Crystal, Space group, System, observed, Theory, Remark, Result
TaZn2, Fd-3m, +1% uniaxial strain along [111], -, PET-OMat-S (machine-learned potential), -, average volume per atom 15.0 Å³ per atom
ScPb2SbO6, P4/mmm, P4/mmm order with 33% unlike pairs, -, PBE0, doubtful: it includes the strain energy of another functional's geometry, total-energy difference E − E(ordered Fm-3m) 71.30 meV per atom
SnSi4C5, Imm2, -1% biaxial strain in the (001) plane, -, mBJ, -, hole effective mass (harmonic mean over directions) 0.629 m₀
Ba2BiTaO6, I4/m, +2.4% uniaxial strain along [001], -, PET-OMAD-S (machine-learned potential), -, average volume per atom 15.7 Å³ per atom
TaNbCN, R3m, -, -, DFT-r2SCAN, -, average volume per atom 11.0 Å³ per atom
AgCu2In, R-3m, at 4.5 GPa, -, DFT-r2SCAN, -, average volume per atom 14.9 Å³ per atom
Ga2TeSe, P-6m2, -, -, PBE+D3(BJ), -, enthalpy of formation -0.40 eV atom⁻¹
Ca2TiSnO6, I4/m, -, -, rigid-ion Morse (force field), without LO-TO splitting, maximum zone-center phonon frequency (no LO-TO splitting) 889 cm⁻¹
alpha-rhodium(III) oxide, -, -, -, DFT-PBE, -, conduction-band effective mass 2.74 m₀
Mg2GeZnO4, Amm2, -, -, MACE-MPA-0 (machine-learned potential), -, average volume per atom 13.9 Å³ per atom
RuSi2, I4/mmm, on the lattice of RuAl2, -, DFT-PBEsol, -, density of states N(E) averaged over approximately EF ± 0.2 eV 0.769 states/eV per atom; average electron speed at the Fermi level 4.498 10⁵ m/s
ZrCo6Ge3Si3, P-6m2, +2% biaxial strain in the (0001) plane, -, PW91, "doubtful: the average over energy may be far from the value at the Fermi level itself, and can even change the other way", density of states N(E) averaged over approximately EF ± 0.4 eV 0.676 states/eV per atom
zinc metasilicate, Cm, -, ZnSiO3 (C2/c): volume = 11.05 Å³/atom (diffraction), DFT-PBEsol, -, average volume per atom 10.0 Å³ per atom
Cu2ZnSnSSe3, Cm, -, -, DFT-PBEsol, -, a 7.882 Å; b 7.930 Å; unit-cell edge length c 6.840 Å; mass per unit volume 5.507 g/cm³; mean distance to the closest neighbouring atom 2.346 Å; conventional-cell β 125.1 °
CrB-type CuZr, -, +3% biaxial strain in the (100) plane, -, DFT-PBEsol, -, average volume per atom 17.3 Å³ per atom
AlInN2, P3m1, -, "Al0.5In0.5N (alloy, wurtzite, P63mc): optical gap = 2.56 eV (film, sputtered on sapphire, degenerate n-type 10^20-10^21 cm-3, Burstein-Moss shifted)", DFT-HSE06, -, calculated minimum direct band gap 2.068 eV